Computed values

AgIrNa2H6 in P-3m1, no. 164 by r²SCAN => cell volume per atom 12.5 Å³ per atom
C11H10O2 in P2_1, no. 4 by r²SCAN+rVV10 => cell volume per atom 8.8 Å³ per atom; vs measured: volume 9.47 Å³/atom (290 K, diffraction)